DFT results

W2GeSi3 (P4mm), (110) surface, 9.2 Å film
functional: r²SCAN
calculated energy gap: 0.0 eV

CuI-V
functional: r2SCAN+D3(BJ)
mean atomic volume: 26 Å³ per atom
measured: CuI (F-43m): volume = 27.74 Å³/atom (diffraction)

LiAgCl2 (R-3m), (11-20) surface, 7.4 Å film
functional: PBEsol
average nearest-neighbor distance: 2.431 Å
slab thickness d between the centres of the outermost atoms: 5.781 Å
minimum interatomic distance: 2.316 Å

Na2MnCl4 (Pbam), (010) surface, 11.7 Å film
functional: revPBE
largest single-site spin moment (m_max): 4.521 μ_B